Hg2Mo3I7Cl [P-1]
functional: r2SCAN+rVV10
density: 6.15 g/cm³
energy above competing phases: 42 meV/atom
cohesive energy: 2.82 eV/atom

TaRuO4 [P-421m, tetragonal], V_O^{×} center, O-rich growth conditions
functional: r2SCAN
defect formation energy: 4.55 eV

Ti4FeBiPb4O15 [Cmm2, orthorhombic]
functional: r2SCAN+U
density: 7.58 g/cm³
energy above competing phases: 6 meV/atom

CuLi2SbS4 [I-42m, tetragonal]
functional: r2SCAN+rVV10
density: 3.35 g/cm³
energy above competing phases: 22 meV/atom
cohesive energy: 3.54 eV/atom

Nd3Rb3SeS5 [P63, hexagonal]
functional: r2SCAN
electronic permittivity by r2SCAN: 4.55

cubic TiBaO3
functional: r2SCAN+rVV10
volume: 12.6 Å³/atom
lab value: volume 13.14 Å³/atom (298 K, diffraction)

In2Ni2Sr [C2/m, monoclinic]
functional: r2SCAN
net moment: 0.00 μB/atom

V6Mg4Ca5O24 [I4122, tetragonal]
functional: HSE06, of the electrons alone, at long wavelengths
refractive index: 1.822
birefringence: 0.028